| Crystal | Space group | Case | Functional | Remark | Result | experimental value |
|---|---|---|---|---|---|---|
| tetragonal ordered Hf0.5Zr1.5Pd3Ag | I4mm, tetragonal | - | HSEsol | - | theoretical E_gap 0.0 eV | - |
| Ga2S3 | R-3c | - | r2SCAN | - | average volume per atom 18 A^3/atom | Ga2S3 (Cc): volume 21.34 Å³/atom (294 K, diffraction) |
| MgZn3Se2Te2 | P3m1 | at 8 GPa | LDA | - | average volume per atom 23 A^3/atom | - |
| tetragonal LuTi2Ga4 | I4/mmm, tetragonal | +1.2% [001] uniaxial strain | r2SCAN+D3(BJ)-ATM | - | average volume per atom 17 A^3/atom | - |
| Ag6CuNiIn4 | Cm | - | PBEsol | - | highest zone-center phonon frequency of the computed cell 182.2 1/cm; energy relative to the composition-weighted average of Ag3CuIn2 and Ag3NiIn2 in their Amm2 forms 1.331 meV/atom | - |
| triclinic AlBr2I | P-1, triclinic | - | r2SCAN+D3(BJ) | without LO-TO splitting | highest optical phonon frequency at Γ 454 1/cm | - |
| monoclinic Ba2Nb2O7 | C2/m, monoclinic | P = 8 GPa | PBEsol | - | theoretical Eg (direct) 3.023 eV | - |
| monoclinic ordered Ba0.5Sr0.25Ca0.25S | P2/m, monoclinic | - | HSE06 | - | theoretical Eg (direct) 3.143 eV | - |